DFT results

1. Al2NiCo (space group P4/mmm, #123): r²SCAN cobalt electric field gradient (V_zz) 0.70 ×10²¹ V/m², Co quadrupolar asymmetry parameter η_Q 0.00, magnitude of C_Q(Co) 7.15 MHz, highest-frequency Co NQR line 1.53 MHz, nickel electric field gradient (V_zz) -0.61 ×10²¹ V/m², Ni quadrupolar asymmetry parameter η_Q 0.00
2. YFeGe2O7 (space group C2/m): r²SCAN+U n-type DOS effective mass 28 mₑ, electron effective density of states (Nc) at 300 K 3.7e+21 cm^-3, E(next same-spin CB) − E(lowest CB) 0.00 eV, m_h 12 mₑ, hole DOS mass m_dh 10 mₑ, effective DOS N_v (T = 300 K) 7.9e+20 cm^-3
3. IrRuSc2 (space group Fm-3m, #225): r²SCAN (remark: metallic, and in good metals electrons carry most of the heat) electron thermal conductivity k_e at 300 K (WF law) 210 W m-1 K-1, B/G 2.13, P-wave velocity V_P 5.30 km/s, transverse sound velocity 2.85 km/s, v_m 3.18 km/s, T_D 373 K, glass limit of κ_lat 0.95 W m-1 K-1
4. AgFeS2 (space group I-42d): HSE06 calculated electronic band gap 1.88 eV [expt.: AgFeS2 (I-42d): band gap 0.88 eV (nanostructure, optical measurements on nanowire ensembles)]
5. NiPdGaAl (space group F-43m): r²SCAN orbital-resolved DOS at E_F for Ni 3d (eV⁻¹ per Ni atom) 0.50, orbital-resolved DOS at E_F for Pd 4d (eV⁻¹ per Pd atom) 0.21, orbital-resolved DOS at E_F for Ga 4s (eV⁻¹ per Ga atom) 0.060, orbital-resolved DOS at E_F for Ga 4p (eV⁻¹ per Ga atom) 0.28, orbital-resolved DOS at E_F for Al 3p (eV⁻¹ per Al atom) 0.24
6. Cs2Co(SO4)2·6H2O (space group P21/c): r²SCAN+U pressure coefficient of the band gap dE_g/dP 3.6 meV/GPa, calculated ∂E_g/∂(ln V) -0.10 eV, calculated derivative of the smallest direct gap with respect to ln V -0.08 eV, d(log moment)/d(log volume) -0.01, incompressibility K 27.1 GPa
7. Ag5Ba6Ge (space group Immm, #71): r²SCAN Ge 4p electron count per atom (filled states) 4.1, occupied Ge 4p band centre relative to E_F -1.09 eV
8. ZnHf (space group Pm-3m, #221): r²SCAN absorption cross section per particle volume (C_abs/V) for a small sphere immersed in water, 400 to 700 nm 13 μm²/μm³, absorption cross section per particle volume (C_abs/V) for a small sphere immersed in water, 700 to 1350 nm 3.8 μm²/μm³
9. In4YBa3 (space group P4/mmm, #123): r²SCAN In 5p electron count per atom (filled states) 2.5, occupied In 5p band centre relative to E_F -1.29 eV
10. Sr2Co2Si2C (space group C2/m): r²SCAN strontium electric field gradient (V_zz) 2.30 ×10²¹ V/m², Sr quadrupolar asymmetry parameter η_Q 0.02, magnitude of C_Q(Sr) 16.9 MHz, highest-frequency Sr NQR line 2.82 MHz, cobalt electric field gradient (V_zz) 2.99 ×10²¹ V/m², Co quadrupolar asymmetry parameter η_Q 0.78
11. VMnTlCl6 (space group C2, #5): r²SCAN+U+rVV10 E_above_hull 28 meV/atom, theoretical density 3.56 g/cm³, ΔH_f (incl. SOC) -1.439 eV per atom
12. Sc2Ni2Ga (space group Immm): r²SCAN interband contribution to ε_2 at 0.5 eV 61, interband contribution to ε_2 at 0.75 eV 35, interband contribution to ε_2 at 1 eV 23, interband contribution to ε_2 at 1.25 eV 20, interband contribution to ε_2 at 1.5 eV 20, interband contribution to ε_2 at 2 eV 18